| Crystal | Symmetry | System | Theory | Remark | Electron effective mass m* [m_0] | measured |
|---|---|---|---|---|---|---|
| AlB2N2P | I-4m2 | - | DFT-LDA | - | 0.33 | - |
| cubic aurous sulfide | Pn3̄m | 2 GPa | r2SCAN meta-GGA | doubtful | 0.20 | - |
| trigonal ScInAlN₃ | P3m1 | - | GGA-PBEsol | - | 0.52 | - |
| cubic CsGeBr3 | Pm-3m | - | GGA-PBE | - | 0.14 | - |
| tetragonal MgCdTe₂ | P4̄m2 | - | GGA-PBE | - | 0.12 | - |
| rutile SnO2 | P42/mnm | at 1.5 GPa | GGA-PBE | - | 0.19 | SnO2 (rutile, P42/mnm) at ambient pressure: electron mass = 0.24 m_e |
| zinc-blende AlP | F-43m | +2.4% uniaxial strain along [001] | GGA-PBEsol | - | 0.32 | - |
| Sc2GaN3 | I4/mmm | -1.5% uniaxial strain along [001] | mBJ | doubtful | 0.40 | - |
| α-germanium monotelluride | R3m | +2% equibiaxial strain in (0001), other strain components zero | revPBE | - | 0.28 | - |
| BaSrNBr | P2/m | - | GGA-PBEsol | doubtful | 0.54 | - |
| cuprite (copper(I) oxide) | - | - | GGA-PBEsol | - | 0.95 | electron mass = 0.99 m_e |
| cubic Al₃InSb₄ | P4̄3m | - | GGA-PBE | doubtful | 0.06 | - |
| trigonal CaZn₂P₂ | P3̄m1 | -3% axial strain along [0001] at fixed cross-section | BLYP | - | 0.21 | - |
| ceria (cerium dioxide) | - | +1.5% equibiaxial strain in (001), other strain components zero | GGA-PBEsol | doubtful | 3.33 | - |
| fluorite CdF2 | Fm-3m | - | LDA (VWN) | - | 0.37 | electron mass = 0.4 m_e |
| Ga2AlPSb2 | I-4m2 | on the lattice of Ga2AlPAs2 | PBE+D2 | doubtful | 0.31 | - |
| rock-salt PbSe | Fm-3m | - | SCAN | - | 0.14 | electron mass = 0.07 m_e (300 K) |
| rhombohedral NaNCO | R3m | biaxial ε_∥ = +1.5%, (0001) plane | r2SCAN meta-GGA | - | 0.63 | - |
| indium(III) phosphide | - | [111] axis strained uniaxially by +1.2% | GGA-PBE | - | 0.03 | unstrained InP (zincblende, F-43m): electron mass = 0.08 m_e (298 K) |
| rock-salt SrS | Fm-3m | - | DFT-LDA | - | 0.39 | - |
| trigonal AlBP₂ | P3m1 | - | DFT-LDA | - | 0.28 | - |
| cubic BaCd₃F₈ | Pm3̄m | - | DFT-LDA | - | 0.41 | - |
| trigonal GaBPSb | P3m1 | - | DFT-LDA | - | 0.35 | - |
| zinc-blende cadmium selenide | - | - | WC | - | 0.04 | CdSe (F-43m): electron mass = 0.119 m_e (film, doped, 10.5 nm, 4.2 K, cyclotron resonance) |
| tetragonal Al₃AsSb₂ | I4̄m2 | - | GGA-PBE | - | 0.10 | - |
| cubic cesium auride | Pm3̄m | biaxial ε_∥ = -2.4%, (110) plane | TASK | doubtful | 0.27 | - |
| B1 rubidium fluoride | - | 3 GPa | GGA-PBE | - | 0.47 | - |
| 2H-LiNbS₂ | - | 3 GPa | GGA-PBEsol | - | 0.50 | - |
| zinc(II) oxide | - | +3.6% equibiaxial strain in (0001), other strain components zero | WC | - | 0.12 | unstrained ZnO (P63mc): electron mass = 0.24 m_e (298 K) |
| β-lead(II) fluoride | - | - | GGA-PBE | - | 0.69 | - |
| trigonal GaAlN₂ | P3m1 | biaxial ε_∥ = +1.2%, (0001) plane | r2SCAN+D3(BJ) | - | 0.24 | - |
| rock-salt barium sulphide | Fm3̄m | biaxial ε_∥ = +0.75%, (111) plane | r2SCAN meta-GGA | - | 0.45 | - |